According to DD-r2SCANH, MgCdHgS3 in P-4m2 has a computed energy band gap of 2.42 eV.
At the r2SCAN+D4 level, BeTe in P4₂/mnm shows a computed energy band gap of 2.27 eV. In experiments on BeTe (zinc blende, F-43m), the band gap is 2.8 eV (300 K, indirect, optical reflection).
At the DFT-PBEsol level, Ga₃BN₂As₂ in Cm shows a computed energy band gap of 0.00 eV.
According to SOGGA11, SrGa2P2 in R-3m (remark: doubtful: the gap is so narrow that the bands may be crossed or inverted) has a computed energy band gap of 0.07 eV.
According to DFT-HSE06, MgLuYAl in F4̄3m (fixed MgLaYAl cell) has a computed energy band gap of 0.00 eV.
At the DFT-r2SCAN level, MgZrIrIn in F4̄3m (biaxial ε∥ = +3%, (001) plane) shows a computed energy band gap of 0.80 eV.
At the SOGGA level, TaRh₃ in P6₃/mmc shows a computed energy band gap of 0.00 eV.
According to MN12-SX, BaMoSe₄ in I4₁/a has a computed energy band gap of 1.38 eV.
At the HISS level, HfVAl₂ in I4/mmm shows a computed energy band gap of 0.00 eV.
At the DSH level, B3 AlAs (biaxial ε∥ = -2%, (111) plane) shows a computed energy band gap of 2.15 eV. Experimentally, unstrained AlAs (F-43m) has a band gap of 2.16 eV.
At the DFT (LDA) level, WMoO4 in R3m shows a computed energy band gap of 0.36 eV.
At the mBEEF level, ordered Ga₀.₇₅Al₀.₂₅P in Pmm2 shows a computed energy band gap of 2.16 eV.
According to mBEEF, CsSiH₂ in C2 has a computed energy band gap of 2.61 eV.
According to evGW0@r2SCAN, Sr2Ca4TeSe5 in C2 (+3.38% shear strain between [100] and [010]) has a computed energy band gap of 3.70 eV.
According to DFT (LDA), CsCdBiBr6 in P312 has a computed energy band gap of 3.37 eV.
At the r2SCAN0 level, cubic BaZrO₃ shows a computed energy band gap of 5.87 eV. Experimentally, it has a band gap of 5.3 eV (cubic perovskite).